Calculated properties

With optB86b-vdW, we obtain for SrPdZrSe3 (Cmcm) a mean atomic volume of 22.5 Å³/atom.
With r2SCAN+rVV10, we obtain for H1 K1 O3 Si1 (P2<sub>1</sub>) a mean atomic volume of 13.2 Å³/atom. As measured, H1 K1 O3 Si1 (Cmce) has a volume of 13.10 Å³/atom (diffraction).
With r²SCAN, we obtain for BaCuCoO3 (C2/c) a mean atomic volume of 14.8 Å³/atom.
With r²SCAN, we obtain for Cu1 Li2 Mn3 P3 (P4/nmm) a mean atomic volume of 15.4 Å³/atom.
Calculations on Bi2 Rb2 Se6 Zr1 (P-31m) with r2SCAN+rVV10 yield a mean atomic volume of 32.1 Å³/atom.
Calculations on Hg1 Ni1 O2 (R-3m) with r2SCAN+U yield a mean atomic volume of 12.9 Å³/atom.
With r²SCAN, we obtain for La12 Ni5 Sn2 (Imm2) a mean atomic volume of 29.3 Å³/atom.
Calculations on Ba2 Ir1 Ni1 O6 (P6<sub>3</sub>mc) with r2SCAN+U yield a mean atomic volume of 13.7 Å³/atom.
With HSE, we obtain for WO3 (P6mm) a mean atomic volume of 14.2 Å³/atom. As measured, WO3 (P21/c) has a volume of 13.22 Å³/atom (diffraction).
Calculations on Pt1 Si4 Zr4 (Amm2) with r²SCAN yield a mean atomic volume of 17.2 Å³/atom.
Calculations on Ga1 Mo1 Nb1 O7 (R3) with r²SCAN yield a mean atomic volume of 19.1 Å³/atom.
With r2SCAN+rVV10, we obtain for Ca1 La1 Ni1 O4 (I4mm) a mean atomic volume of 12.2 Å³/atom.
Calculations on Li13 N4 Ni2 (P3m1) with r²SCAN yield a mean atomic volume of 13.2 Å³/atom.
With r²SCAN, we obtain for Li4CuAl3O8 (R-3m) a mean atomic volume of 8.1 Å³/atom.
Calculations on B24 Cu6 S13 (F23) with r2SCANh yield a mean atomic volume of 13.7 Å³/atom.
With r²SCAN, we obtain for Co4NiCu (P-6) a mean atomic volume of 10.8 Å³/atom.
Calculations on B1 Ce1 N1 Ni1 (P4/nmm) with GGA-PBE yield a mean atomic volume of 12.2 Å³/atom.
With r²SCAN, we obtain for K4 Ni1 O4 (I-42m) a mean atomic volume of 24.1 Å³/atom.
With r2SCAN+U, we obtain for Co1 F6 Fe2 (P4<sub>2</sub>/mnm) a mean atomic volume of 12.1 Å³/atom.
Calculations on Al1 K1 O6 Pt2 (P-31m) with r2SCAN+rVV10 yield a mean atomic volume of 15.0 Å³/atom.
Calculations on Ba5 I4 O3 (Imm2) with r2SCAN+rVV10 yield a mean atomic volume of 33.7 Å³/atom.
Calculations on Be2 H6 Mg1 (F222) with r2SCANh yield a mean atomic volume of 12.0 Å³/atom.
With HSE, we obtain for F8 Hg1 Lu2 (C2/m) a mean atomic volume of 12.6 Å³/atom.
With r2SCAN+rVV10, we obtain for RbPdAuS2 (Fddd) (no spin) a mean atomic volume of 24.6 Å³/atom.